Simulation summary

| crystal | symmetry | case | measured | functional | result |
|---|---|---|---|---|---|
| hcp Ru | - | ε_[1-100] = -1%, uniaxial | unstrained Ru (P63/mmc): volume = 13.55 Å³/atom (diffraction) | HSE06 | atomic volume 13.1 A^3/atom |
| Al2In2P3As | Fmm2 | - | - | PBEsol | atomic volume 23.3 A^3/atom |
| RhLa2Ca2 | P4/mmm | - | - | mBEEF | formation energy -0.37 eV/atom |
| CdZn3Se2Te2 | Cm | +2.4% biaxial strain in the (001) plane | - | TM | computed minimum direct band gap 0.684 eV |
| NiPdO2 | R-3m | +0.5% isotropic strain within the (0001) plane | - | r2SCAN | a-axis length 2.873 Å; cell length c 17.86 Å; crystallographic density Dx 7.692 g/cm³; average nearest-neighbor distance 1.944 Å; shortest Ni–neighbor distance in the first coordination shell 1.925 Å; d_max from Ni to its first coordination shell 1.925 Å |
| Lu4Ba3O9 | R-3 | - | Lu4Ba3O9 (R3): band gap = 5.64 eV (powder, diffuse reflectance) | r2SCAN | computed minimum direct band gap 3.933 eV |
| Cd2Sn2AsP2Sb | C2 | - | - | PBEsol | bulk modulus 55 GPa |
| SiGe | Pmma | - | - | Tersoff (force field) | atomic volume 21.3 A^3/atom |